Calculated properties

formula & symmetry & case & theory & result & expt. \\
\hline
cubic SnRbBr$_{3}$ & Pm-3m & -0.5% biaxial strain in the (111) plane & GW (G₀W₀@PBE) & calculated lowest direct bandgap 1.219 eV & - \\
tetragonal SnTe$_{2}$ & I-42d & - & SevenNet-l3i5+D3(BJ) (machine-learned potential) & cell volume per atom 35.4 A^3/atom & - \\
rock salt CsCl & - & -1% uniaxial strain along [111] & PBE & cell volume per atom 44.4 A^3/atom & unstrained CsCl (Fm-3m): volume = 43.24 Å³/atom (diffraction) \\
rhombohedral InCuC$_{2}$O$_{6}$ & R-3 & at 4.5 GPa & PBE+U & cell volume per atom 10.5 A^3/atom & - \\
tetragonal MoW$_{2}$VSi$_{8}$ & P4/mmm & - & PET-OMat-S (machine-learned potential) & VRH shear modulus G 153.8 GPa; VRH Young's modulus 366.9 GPa; second-order elastic constant C$_{11}$ 338.1 GPa; second-order elastic constant C$_{12}$ 142.7 GPa; second-order elastic constant C$_{13}$ 100.5 GPa; second-order elastic constant C$_{33}$ 433.4 GPa & - \\
tetragonal TiZrN$_{2}$ & P4/mmm & - & PBE & ρ$_{calc}$ 6.296 g cm⁻³; mean nearest-neighbour distance 2.224 Å; lattice parameter a 3.148 Å; lattice constant c 4.447 Å; d$_{min}$(Ti–any atom) 2.224 Å & - \\
LuAlHfO5 & Amm2 & at 6 GPa & PET-OMAD-S+D3(BJ) (machine-learned potential) & cell volume per atom 12.2 A^3/atom & - \\
tetragonal Al$_{2}$BiLaO$_{6}$ & I-42m & +1.5% biaxial strain in the (001) plane, other dimensions held & optB88-vdW & calculated lowest direct bandgap 2.441 eV & - \\